Crystal, Symmetry, System, Method, Remark, Result, expt.
Co4AgPd, "P4/mmm, no. 123", -, optB88-vdW, -, D(E) averaged from about 0.2 eV below to about 0.2 eV above EF 0.947 states/eV per atom; spin polarization near the Fermi level -64.99 %; maximum atom-resolved spin moment 1.704 μ_B, -
Mg2La3Sn, "Cmmm, no. 65", -, GGA-PBEsol, -, D(E) averaged from about 0.2 eV below to about 0.2 eV above EF 0.958 states/eV per atom, -
TaAu2Cu, "P4/mmm, no. 123", -, r2SCAN meta-GGA, -, D(E) averaged from about 0.2 eV below to about 0.2 eV above EF 0.478 states/eV per atom; average Fermi velocity 6.744 10⁵ m/s, -
Rh, Fm-3m, +1.2% uniaxial strain along [111], r2SCAN meta-GGA, -, D(E) averaged from about 0.2 eV below to about 0.2 eV above EF 1.282 states/eV per atom; average Fermi velocity 6.218 10⁵ m/s; strain-induced change in total energy 3.067 meV/atom; uniaxial stress σ (positive in tension) 5.749 GPa, -
WAu3, "Pmmn, no. 59", uniaxial strain ε = +0.75% along [010], r2SCAN meta-GGA, -, D(E) averaged from about 0.2 eV below to about 0.2 eV above EF 1.032 states/eV per atom; strain-induced change in total energy 0.310 meV/atom; uniaxial stress σ (positive in tension) 0.781 GPa, -
Hf3Ti3Ir2, "R32, no. 155", -, HISS, -, D(E) averaged from about 0.2 eV below to about 0.2 eV above EF 0.772 states/eV per atom, -
hafnium monoxide, "P-62m, no. 189", uniaxial strain ε = -3% along [11-20], GGA-PBEsol, -, D(E) averaged from about 0.2 eV below to about 0.2 eV above EF 0.023 states/eV per atom; strain-induced change in total energy 11.26 meV/atom; uniaxial stress σ (positive in tension) -9.833 GPa, -
A15 vanadium-gallium, -, -, GGA-PBEsol, -, D(E) averaged from about 0.2 eV below to about 0.2 eV above EF 1.841 states/eV per atom; spin polarization near the Fermi level -0.86 %, -
Cu2Sn2P3Sb, C2, -, r2SCAN meta-GGA, -, D(E) averaged from about 0.2 eV below to about 0.2 eV above EF 0.426 states/eV per atom, -
Sn2SiPTe2, P-4m2, on the lattice of Ti2SiPTe2, MS1, -, D(E) averaged from about 0.2 eV below to about 0.2 eV above EF 0.415 states/eV per atom, -
Zr2Ti2CN3, "R3m, no. 160", -, revTPSS, -, D(E) averaged from about 0.2 eV below to about 0.2 eV above EF 0.349 states/eV per atom, -
Co5Ga4Al, P4/mmm, -0.75% uniaxial strain along [110], MS-B86bl, "doubtful: the average over energy may be far from the value at the Fermi level itself, and can even change the other way", D(E) averaged from about 0.2 eV below to about 0.2 eV above EF 0.559 states/eV per atom, -
NbS2, R3m, -, DFT-LDA, -, D(E) averaged from about 0.2 eV below to about 0.2 eV above EF 0.690 states/eV per atom, -
Nb2Ta3Mo4, "P-3m1, no. 164", -, optB86b-vdW, -, D(E) averaged from about 0.2 eV below to about 0.2 eV above EF 0.723 states/eV per atom, -
PdPtB, "P2/m, no. 10", "(001)-plane biaxial strain: +2.25%, cell clamped out of plane", OFR2, -, D(E) averaged from about 0.2 eV below to about 0.2 eV above EF 0.296 states/eV per atom, -
Lu4CuIn3, "P4/mmm, no. 123", +0.8% equibiaxial strain in (001), GGA-PBEsol, doubtful, D(E) averaged from about 0.2 eV below to about 0.2 eV above EF 0.682 states/eV per atom; strain-induced change in total energy 0.669 meV/atom, -
Nb3Al2Mo4, "P-3m1, no. 164", uniaxial strain ε = -4.5% along [1-100], HSE06 hybrid DFT, "doubtful: the k-mesh, or the interpolation on it, may be too coarse", D(E) averaged from about 0.2 eV below to about 0.2 eV above EF 0.389 states/eV per atom, -
MoCu8, I4/mmm, -, HISS, -, D(E) averaged from about 0.2 eV below to about 0.2 eV above EF 0.305 states/eV per atom, -
L10 CoPt, "P4/mmm, no. 123", -, HSE06 hybrid DFT, -, D(E) averaged from about 0.2 eV below to about 0.2 eV above EF 0.390 states/eV per atom; spin polarization near the Fermi level -44.58 %; maximum atom-resolved spin moment 2.310 μ_B, "ordered moment = 1.7 μB (for Co, on a powder)"
ZrAu4, "I4/m, no. 87", +2% equibiaxial strain in (001), HSE06 hybrid DFT, -, "D(E) averaged from about 0.2 eV below to about 0.2 eV above EF 0.199 states/eV per atom; strain-induced change in total energy 2.739 meV/atom; average in-plane normal stress (+ tensile, − compressive) 1.331 GPa", -
Zr4NiGaN2, "P-6m2, no. 187", +1.5% equibiaxial strain in (0001), DFT-LDA, -, D(E) averaged from about 0.2 eV below to about 0.2 eV above EF 0.684 states/eV per atom, -
CoNi2, P-3m1, -, WC, -, D(E) averaged from about 0.2 eV below to about 0.2 eV above EF 1.162 states/eV per atom; average Fermi velocity 3.150 10⁵ m/s; spin polarization near the Fermi level -73.42 %; maximum atom-resolved spin moment 1.760 μ_B, -
Mn2NiMoO6, "R3, no. 146", -, GGA-PBEsol, doubtful, D(E) averaged from about 0.2 eV below to about 0.2 eV above EF 0.541 states/eV per atom; spin polarization near the Fermi level -12.56 %; maximum atom-resolved spin moment 3.573 μ_B, -
Hf6CN2, "P-31m, no. 162", -, r2SCAN-L, -, D(E) averaged from about 0.2 eV below to about 0.2 eV above EF 0.806 states/eV per atom, -
alpha-iron(III) oxide, -, applied [11-20]–[0001] shear of +3.38%, GGA-PBEsol, -, D(E) averaged from about 0.2 eV below to about 0.2 eV above EF 0.737 states/eV per atom; spin polarization near the Fermi level -95.91 %; maximum atom-resolved spin moment 0.938 μ_B, "unstrained Fe2O3 (α, R-3c): ordered moment = 4.9 μB (for Fe)"
SrCaPd2Al6, Amm2, -, HSE06 hybrid DFT, -, D(E) averaged from about 0.2 eV below to about 0.2 eV above EF 0.338 states/eV per atom, -
LaSn, "Pm-3m, no. 221", -, WC, -, D(E) averaged from about 0.2 eV below to about 0.2 eV above EF 1.440 states/eV per atom; average Fermi velocity 3.796 10⁵ m/s, -
In2CaGe, "Fm-3m, no. 225", -, SCAN, -, D(E) averaged from about 0.2 eV below to about 0.2 eV above EF 0.326 states/eV per atom; average Fermi velocity 10.10 10⁵ m/s, -
cobalt, "Fm-3m, no. 225", -, r2SCAN meta-GGA, -, D(E) averaged from about 0.2 eV below to about 0.2 eV above EF 0.649 states/eV per atom; average Fermi velocity 5.373 10⁵ m/s; spin polarization near the Fermi level -61.25 %; Hill-averaged shear modulus GH 108.9 GPa; Young's modulus E in the Hill approximation 279.4 GPa; elastic stiffness c11 290.2 GPa, "Young's modulus = 199.7 GPa (β (fcc), 298 K), C11 = 225 GPa (298 K); Co (ε, hexagonal, P63/mmc): shear modulus = 76 GPa"
CoNiSn, "P-62m, no. 189", -, TASK, -, D(E) averaged from about 0.2 eV below to about 0.2 eV above EF 0.915 states/eV per atom, -
tungsten dioxide, "Fm-3m, no. 225", -, r2SCAN+D3(BJ), doubtful, D(E) averaged from about 0.2 eV below to about 0.2 eV above EF 1.541 states/eV per atom; relative total energy (R3m phase taken as zero) 492.3 meV/atom, -
CaPdPO6, "P312, no. 149", -, GGA-PBEsol, "doubtful: the average over energy may be far from the value at the Fermi level itself, and can even change the other way", D(E) averaged from about 0.2 eV below to about 0.2 eV above EF 0.683 states/eV per atom, -